Simulation summary

DD-RSH-CAM, with the vacuum from r2SCAN+rVV10 run on α-GeS, (1 0 0) surface plane finished: ionisation energy (DD-RSH-CAM) = 5.04 eV, electron affinity (EA) from the DD-RSH-CAM hybrid functional = 3.50 eV; vs lab value: GeS (Pnma): electron affinity = 4.11 eV (photoemission ionisation energy minus band gap); GeS (orthorhombic layered, Pnma): ionisation energy = 5.74 eV (XPS)
DD-RSH-CAM, with the vacuum from r2SCAN+rVV10 run on AlAuI₄ in I-4, (1 0 0) surface plane finished: ionisation energy (DD-RSH-CAM) = 6.90 eV, electron affinity (EA) from the DD-RSH-CAM hybrid functional = 2.48 eV
DD-RSH-CAM, with the vacuum from r2SCAN+rVV10 run on AlSb in F-43m, (110) surface finished: ionisation energy (DD-RSH-CAM) = 5.22 eV, electron affinity (EA) from the DD-RSH-CAM hybrid functional = 3.42 eV; vs lab value: ionisation energy = 5.22 eV (single crystal, (110) face, 2e+17 carriers per cm³, 300 K, p-type, photoemission threshold), electron affinity = 3.65 eV (single crystal, (110) face, photoelectric threshold minus gap)
DD-RSH-CAM, with the vacuum from r2SCAN+rVV10 run on Cu₂Tl₂SiS₄ in Ibam, (0 0 1) surface plane finished: ionisation energy (DD-RSH-CAM) = 4.49 eV, electron affinity (EA) from the DD-RSH-CAM hybrid functional = 2.37 eV
DD-RSH-CAM, with the vacuum from r2SCAN+rVV10 run on PbAsO₃Cl in R-3, (0001) surface plane finished: ionisation energy (DD-RSH-CAM) = 8.59 eV, electron affinity (EA) from the DD-RSH-CAM hybrid functional = 3.21 eV
DD-RSH-CAM, with the vacuum from r2SCAN+rVV10 run on BN in P-6m2, (0001) surface plane finished: ionisation energy (DD-RSH-CAM) = 7.24 eV, electron affinity (EA) from the DD-RSH-CAM hybrid functional = 0.32 eV; vs lab value: BN (cubic, F-43m): electron affinity = -0.3 eV
DD-RSH-CAM, with the vacuum from r2SCAN+rVV10 run on ThTeF2 in Pmmn, (011) surface finished: ionisation energy (DD-RSH-CAM) = 5.32 eV, electron affinity (EA) from the DD-RSH-CAM hybrid functional = 2.98 eV
DD-RSH-CAM, with the vacuum from r2SCAN+rVV10 run on ZnBa₄N₃F in I4mm, (1 1 0) surface plane finished: ionisation energy (DD-RSH-CAM) = 2.58 eV, electron affinity (EA) from the DD-RSH-CAM hybrid functional = 1.43 eV
DD-RSH-CAM, with the vacuum from r2SCAN+rVV10 run on SiBO₃Cl in Cc, (0 1 0) surface plane finished: ionisation energy (DD-RSH-CAM) = 10.95 eV, electron affinity (EA) from the DD-RSH-CAM hybrid functional = 0.42 eV
DD-RSH-CAM, with the vacuum from r2SCAN+rVV10 run on KAs4O6I in P6/mmm, (0001) surface finished: ionisation energy (DD-RSH-CAM) = 7.05 eV, electron affinity (EA) from the DD-RSH-CAM hybrid functional = 2.54 eV
DD-RSH-CAM, with the vacuum from r2SCAN+rVV10 run on Zn₄Te₃Se in P-43m, (1 1 0) surface plane finished: ionisation energy (DD-RSH-CAM) = 5.96 eV, electron affinity (EA) from the DD-RSH-CAM hybrid functional = 3.44 eV
DD-RSH-CAM, with the vacuum from r2SCAN+rVV10 run on NaAs₄O₆Cl in Cm, (1 1 2) surface plane finished: ionisation energy (DD-RSH-CAM) = 7.60 eV, electron affinity (EA) from the DD-RSH-CAM hybrid functional = 1.71 eV
DD-RSH-CAM, with the vacuum from r2SCAN+rVV10 run on Nb₆Mo₃O₃₈Se₆ in C2, (0 0 1) surface plane finished: ionisation energy (DD-RSH-CAM) = 11.07 eV, electron affinity (EA) from the DD-RSH-CAM hybrid functional = 5.57 eV
DD-RSH-CAM, with the vacuum from r2SCAN+rVV10 run on ZnTe, (1 1 0) surface plane finished: ionisation energy (DD-RSH-CAM) = 5.84 eV, electron affinity (EA) from the DD-RSH-CAM hybrid functional = 3.06 eV; vs lab value: ionisation energy = 5.75 eV ((110) face); ZnTe (zincblende, F-43m): electron affinity = 3.53 eV